Q: What does DFT-PBEsol give for WNi [No. 51]?
A: The volumetric mass density is 15.60 g cm⁻³, the average nearest-neighbor distance ⟨dNN⟩ is 2.585 Å, the a-axis length is 4.252 Å, the unit-cell edge length b is 2.631 Å, the lattice constant c is 4.615 Å and the mean distance between the nickel site and the 12 closest atoms is 2.625 Å.

Task: estimate the r2SCAN+D3(BJ) result for C₁₄H₁₈Au₂Cl₄N₂ [No. 12].
Answer: harmonic mean of the directional hole effective masses 1.426 m₀

Task: estimate the DFT-r2SCAN result for Cu₃PSe₄ [No. 31] ([100] axis strained by +3%, remaining dimensions unchanged).
Answer: calculated Eg^dir 0.273 eV
Experimentally, unstrained Cu3PSe4 (Pmn21) has a band gap of 1.35 eV (optical band gap).

Task: estimate the DFT-HSE06 result for Sr₂RuPbO₆ [No. 123].
Answer: calculated energy band gap 0.00 eV

Task: estimate the GAM result for MnIr₄CuGe₂ [No. 123] (remark: not the ground state).
Answer: formation energy per atom -0.38 eV per atom

Task: estimate the LAK result for ordered MgSe₀.₁₂₅Te₀.₈₇₅ [No. 25] (remark: doubtful: it includes the strain energy of another functional's geometry).
Answer: formation energy per atom -1.01 eV per atom

Q: What does PET-OMAD-S (machine-learned potential) give for Pt₂RhAl₃ [No. 123]?
A: The volume per atom is 13.9 A^3/atom.

Task: estimate the SCAN result for Ge2Mg2STe3 [P4/mmm] (remark: doubtful: it includes the strain energy of another functional's geometry).
Answer: formation energy per atom -0.55 eV per atom